Simulation summary

When Br1 Cu4 N1 (P4̄3m) is calculated with SevenNet-l3i5 (machine-learned potential) (remark: without LO-TO splitting), the highest Γ-point phonon frequency is 450 cm⁻¹. We ran HSEsol on CaHgAs (P63/mmc) and found that its calculated electronic band gap is 0.0 eV. When Al1 In2 N4 Sc1 (Cm) is calculated with PET-MAD-S 1.6 (machine-learned potential), the E_form is -0.9 eV atom⁻¹. We ran DFT (r2SCAN) on Pb1 Si5 (C2/m) (remark: doubtful: it includes the strain energy of another functional's geometry) and found that its E_form is 0.2 eV atom⁻¹. When CrVS4 (P-6m2) is calculated with DFT-LDA (remark: doubtful), the V/N is 15 Å^3/atom. When FeGeO3 (C2/c) (-1.5% biaxial strain in the (001) plane) is calculated with DFT (PBE), the density of states N(E) averaged over approximately EF ± 0.4 eV is 0.171 states/eV per atom, the spin polarization P close to the Fermi level is -95.40 %, the maximum site-projected spin moment is 3.373 μ_B, the E_strained − E_unstrained is 0.650 meV/atom and the half-trace of the in-plane stress tensor (compression negative) is -0.136 GPa. We ran DFT (r2SCAN) on Ba2 Cr2 O6 Sr1 (I4/mmm) and found that its maximum site-projected spin moment is 2.830 μ_B. When Au1 Ga1 Te2 (P3m1) ((0001) plane strained biaxially by +2%) is calculated with PET-MAD-S 1.6 (machine-learned potential), the V/N is 32 Å^3/atom. When Hf1 N6 Nb5 (P3̄1m) is calculated with DFT (PBE), the calculated electronic band gap is 0.0 eV. We ran DFT (r2SCAN) on a sheet of SnO and found that its ionization potential is 5.7 eV. When cubic CsPbF₃ (Pm3̄m) is calculated with DFT (PBE), the length of lattice vector a is 4.896 Å, the ρ is 5.620 g/cm^3, the nearest-neighbor distance averaged over all atoms is 2.651 Å and the shortest distance between lead and a neighbouring atom is 2.448 Å. As measured, it has a = 4.775 Å (diffraction) and a density of 6 g/cm³. We ran DFT (PBEsol) on Ge1 Ru4 Si3 (R3) ((112̄0) plane strained biaxially by +1.2%) and found that its c is 8.352 Å, its ρ is 8.695 g/cm^3, its nearest-neighbor distance averaged over all atoms is 2.396 Å, its minimum first-shell coordination distance d_min of Si is 2.381 Å, its maximum first-shell Si–neighbour separation r_max is 3.005 Å and its ε⊥ (normal to the (112̄0) plane) is -0.855 %. We ran DFT (PBEsol) on Ca1 O6 Ru2 Sr1 (Amm2) (remark: doubtful: the k-mesh, or the interpolation on it, may be too coarse) and found that its density of states N(E) averaged over approximately EF ± 0.2 eV is 0.681 states/eV per atom, its spin polarization P close to the Fermi level is 0.38 % and its maximum site-projected spin moment is 0.044 μ_B. We ran DFT (PBE) on I2 Pb1 (Cmce) and found that its calculated smallest valence-to-conduction band gap at the same k-point is 2.279 eV. Experiment gives I2 Pb1 (P-3m1) a band gap of 2.3 eV. We ran PET-OMAD-S (machine-learned potential) on Ge1 Sn1 (I4̄m2) (uniaxial strain ε = +3.6% along [110]) and found that its V/N is 23 Å^3/atom. We ran DFT-LDA on S2 W1 (P6₃/mmc) (uniaxial strain ε = +2% along [112̄0]) and found that its calculated electronic band gap is 0.8 eV. Experimentally, unstrained S2 W1 (P63/mmc) has a band gap of 1.4 eV (indirect, bulk). When wurtzite CdSe (P63mc) is calculated with DFT (PBE), the V/N is 30 Å^3/atom. In the lab, CdSe (P63mc) shows a volume of 28.05 Å³/atom (diffraction). We ran PET-MAD-S 1.6 (machine-learned potential) on Ge4 Se1 Sn4 Te7 (Cm) and found that its incompressibility is 26 GPa. We ran DFT (r2SCAN) on N2 Nb1 Zr1 (P6̄m2) ((0001) plane strained biaxially by -3%) and found that its V/N is 11 Å^3/atom. When Na1 Sb1 (P4/mmm) ((001) plane strained biaxially by -1%) is calculated with DFT (PBEsol) (remark: without LO-TO splitting), the highest Γ-point phonon frequency is 186 cm⁻¹. We ran DFT (PBE) on Ge2 Pd6 Si1 (P6̄2m) and found that its V/N is 15 Å^3/atom. When As2 Cl12 Cs4 Mg1 (R3̄m) is calculated with DFT-LDA, the directionally averaged hole effective mass (harmonic mean) is 1.762 m_0. When Hf2 Se3 Te3 Zr1 (P3m1) is calculated with PBE+D3(BJ), the single-crystal elastic constant C33 is 48.64 GPa and the single-crystal elastic constant C44 is 16.53 GPa. We ran GW (G0W0 from PBE) on ScAlO3 (R32) and found that its calculated smallest valence-to-conduction band gap at the same k-point is 7.092 eV. When KLaSiS4 (P21/m) (+1.2% biaxial strain in the (001) plane) is calculated with DFT (PBEsol), the V/N is 26 Å^3/atom. When Ag1 Cl2 Li1 (R3̄m) is calculated with PBE+D3(BJ), the effective mass of electrons is 0.39 m_0. When Al5 Ni3 (P4/mmm) ((001) plane strained biaxially by +1%) is calculated with DFT (PBEsol), the V/N is 13 Å^3/atom. When Hf3TiC2N2 (P4mm) is calculated with SCAN, the calculated electronic band gap is 0.0 eV. When Al1 As5 Ga4 (Imm2) is calculated with DFT (PBEsol), the V/N is 23 Å^3/atom. We ran MACE-MPA-0 (machine-learned potential) on Co1 Ni1 (Fd3̄m) and found that its configurational energy (R3̄m ordering taken as zero) is -1.206 meV/atom. We ran DFT (PBEsol) on Pb2HfTiO6 (Pmm2) (+0.5% biaxial strain in the (100) plane) and found that its maximum first-shell Pb–neighbour separation r_max is 2.896 Å and its ε⊥ (normal to the (100) plane) is -0.351 %. We ran DFT-LDA on In3 N4 Sc1 (Pm) and found that its calculated smallest valence-to-conduction band gap at the same k-point is 0.800 eV.